crystal & space group & case & theory & remark & result & experimental value \\
\hline
LuNi$_2$B$_2$C & I4/mmm & biaxial ε$_∥$ = +1%, (110) plane & PBE & - & unit-cell parameter a 3.485 Å; unit-cell edge length c 10.64 Å; mass density 8.378 g/cm^3; average nearest-neighbour interatomic distance 1.855 Å; minimum distance from C to its nearest neighbors 1.498 Å; longest center-to-vertex distance in the C coordination polyhedron 1.498 Å & unstrained LuNi2B2C (I4/mmm): a = 3.464, c = 10.631 Å (diffraction) \\
W$_3$HfS$_8$ & P$\bar{6}$m2 & - & r2SCAN & doubtful: it includes the strain energy of another functional's geometry & formation energy from the elements -1.00 eV per atom & - \\
Hf$_3$ZrO$_8$ & P$\bar{4}$2m & - & PBE & doubtful & hole effective mass (harmonic mean over directions) 1.279 m_0 & - \\
gamma''-NbNi3 & I4/mmm & - & r2SCAN & - & DOS near E$_F$ (about ±0.2 eV) 0.394 states/eV per atom; average Fermi velocity 4.248 10⁵ m/s & - \\
Mn$_6$GaSn & P$\bar{6}$m2 & AFM stacking of FM (0001) layers & PBEsol & - & mass density 8.562 g/cm^3; average nearest-neighbour interatomic distance 2.520 Å & - \\
MgCd$_2$Zn$_2$O$_5$ & C2/m & - & PBE & - & minimum distance from Zn to its nearest neighbors 2.140 Å; longest center-to-vertex distance in the Zn coordination polyhedron 2.283 Å & - \\
Ni4Zn & R-3m & - & PBE & - & unit-cell parameter a 2.537 Å; unit-cell edge length c 30.57 Å; mass density 8.774 g/cm^3; average nearest-neighbour interatomic distance 2.495 Å; minimum distance from Zn to its nearest neighbors 2.537 Å; longest center-to-vertex distance in the Zn coordination polyhedron 2.547 Å & - \\
Mo$_2$Al & I4/mmm & - & LAK & - & DOS near E$_F$ (about ±0.2 eV) 0.752 states/eV per atom; average Fermi velocity 3.691 10⁵ m/s & - \\